Computed values

According to HSEsol, Bi2ScHf3As2 (P3m1) has a mean atomic volume of 22 Å³ per atom. According to PET-OMat-S (machine-learned potential), NiRu3MoSi7 (Pmm2) (remark: doubtful: it relaxed to a cell whose proportions differ from the given one's by over 8%) has a mean atomic volume of 15 Å³ per atom. According to PBEsol, TaW3B4 (Amm2) has a mean atomic volume of 10 Å³ per atom. Measurements on Sn (I41/amd) find a volume of 27.05 Å³/atom (diffraction). At the GFN1-xTB (tight binding) level, hcp Sn (P63/mmc) shows a mean atomic volume of 20 Å³ per atom.